LiBH<sub>4</sub> (lithium tetrahydridoborate) (R3m, #160); PBE; volume 9 Å³/atom
Ba2YRuO6 (Fm-3m); PBE; volume 15 Å³/atom [expt.: volume = 14.50 Å³/atom (diffraction)]